Simulation summary

TaCo4Al3 (space group I4/mmm), Ga substituting for Al (site 2 of 2), 1 in 12 by PBEsol -> DOS within ~0.4 eV of E$_F$ 0.489 states/eV per atom, spin polarization around the Fermi energy 27.10 %, total magnetization of the cell 8.674 Bohr magnetons, highest spin moment of any atom 0.606 Bohr magnetons
stishovite (SiO$_2$), Zn$_{Si}$, 1 of 8 replaced by HSE06 (remark: doubtful: a missing or small moment may come from starting with too little spin, or none) -> calculated largest E$_g$ near the Fermi energy 7.092 eV, calculated gap between the highest occupied and lowest unoccupied levels 0.000 eV [measured: undoped SiO2 (P42/mnm): optical gap = 8.75 eV (single crystal, 290 K, optical absorption threshold)]
Ga2BiSbO8 (space group Cmmm) by SevenNet-0 (machine-learned potential) (remark: without LO-TO splitting) -> highest optical phonon frequency at Γ 682 1/cm
ScHfZr$_6$ (space group Amm2, no. 38) by SOGGA -> DOS within ~0.4 eV of E$_F$ 1.028 states/eV per atom